Computed values

We ran DFT-LDA on trirutile Ta2NiO6 (remark: of the electrons alone, at long wavelengths) and found that its refractive index is 2.83 and its birefringence is 0.0770.
Measurements on ZnSe (F-43m) find a refractive index of 2.6138 (polycrystal, at 600 nm, 293 K). We ran r²SCAN with independent particles and r²SCAN's gap on zinc-blende ZnSe (F-43m) (at the r²SCAN equilibrium geometry) (remark: at long wavelengths) and found that its refractive index is 2.56 and its birefringence is 0.000.
Experiment gives KN3 (I4/mcm) a size of the birefringence of 0.14 (at 589 nm, approximate value). When tetragonal KN3 is calculated with HSE06+D3 (remark: of the electrons alone, at long wavelengths), the refractive index is 1.58 and the birefringence is 0.227.
In the lab, KBr (Fm-3m) shows a refractive index of 1.529 (at 8700 nm). When B1 KBr is calculated with r²SCAN+D3 (remark: of the electrons alone, at long wavelengths), the refractive index is 1.57 and the birefringence is 0.000.
When BaNd2ZnO5 (I4/mcm) is calculated with r²SCAN0 (remark: of the electrons alone, at long wavelengths), the refractive index is 1.99 and the birefringence is 0.0170.
Measurements on NaBr (Fm-3m) find a refractive index of 1.6412 (at 589.3 nm). When NaCl-type NaBr is calculated with r²SCAN+D3 (remark: of the electrons alone, at long wavelengths), the refractive index is 1.66 and the birefringence is 0.000.
Experiment gives KClO4 (Pnma) a refractive index of 1.4737 (orthorhombic, anisotropic crystal). We ran DFT (PBEsol) on orthorhombic KClO4 (remark: of the electrons alone, at long wavelengths) and found that its refractive index is 1.50 and its birefringence is 0.00411.
When inverse spinel CuFe2O4 (Imma) is calculated with PBE0 (remark: of the electrons alone, at long wavelengths), the refractive index is 2.32 and the birefringence is 0.156.
We ran HSE06 hybrid DFT on NdAlO3 (R-3c) (remark: of the electrons alone, at long wavelengths) and found that its refractive index is 2.02 and its birefringence is 0.0272.
Measurements on MgCO3 (R-3c) find a refractive index of 1.634 (calcite type, geometric mean of ordinary (twice) and extraordinary indices) and a size of the birefringence of 0.202 (magnesite, single crystal, at 589 nm). We ran RPBE on calcite-type MgCO3 (remark: of the electrons alone, at long wavelengths) and found that its refractive index is 1.65 and its birefringence is 0.194.
As measured, SnO2 (P42/mnm) has a refractive index of 2 (at 589 nm) and a size of the birefringence of 0.096 (cassiterite (tetragonal)). When cassiterite (SnO2) (geometry optimized at the r²SCAN+rVV10 level) is calculated with r2SCAN meta-GGA (remark: of the electrons alone, at long wavelengths), the refractive index is 2.02 and the birefringence is 0.0864.
In the lab, Mg(OH)2 (P-3m1) shows a refractive index of 1.57 (brucite, at 589 nm, single value) and a size of the birefringence of 0.021 (brucite, single crystal, at 589 nm, maximum birefringence). We ran HSE06+D3 on brucite Mg(OH)2 (P-3m1) (remark: of the electrons alone, at long wavelengths) and found that its refractive index is 1.57 and its birefringence is 0.00743.